DFT results

Ti2Mo2C3 (C2/m, no. 12) | MACE-MPA-0 (machine-learned potential) | volume per atom: 11.5 Å³ per atom
K2Na3H5 (C2/m) | HSE | volume per atom: 17.5 Å³ per atom
Sc4BS3 (Cmmm, no. 65) | r²SCAN+rVV10 | volume per atom: 17.0 Å³ per atom
cubic double perovskite Ba2ZnWO6, (110) plane strained biaxially by +3.6% | r²SCAN+SOC | volume per atom: 14.1 Å³ per atom [observed: unstrained Ba2ZnWO6 (Fm-3m): volume 13.37 Å³/atom (diffraction)]
In2Ga2PAs3 (P3m1, no. 156), under 4 GPa | r²SCAN | volume per atom: 23.6 Å³ per atom
TiSe2 (R3m) | HSE06+D3(BJ) | volume per atom: 20.6 Å³ per atom [observed: TiSe2 (P-3m1): volume 21.60 Å³/atom (diffraction)]
Hf6CdAg5 (Cmm2) | HSE | volume per atom: 19.9 Å³ per atom
ZnSiP2 (Pna21, no. 33) | r²SCAN | volume per atom: 18.9 Å³ per atom
KIrS2 (R3m, no. 160) | GGA-PBEsol | volume per atom: 19.7 Å³ per atom
Zn3SSe2 (Immm, no. 71) | GGA-PBEsol | volume per atom: 17.5 Å³ per atom
Y2TiInN (P4/mmm, no. 123) | TM | volume per atom: 19.7 Å³ per atom
ZrV3Ru4 (P4/mmm, no. 123) | GGA-PBEsol | volume per atom: 14.1 Å³ per atom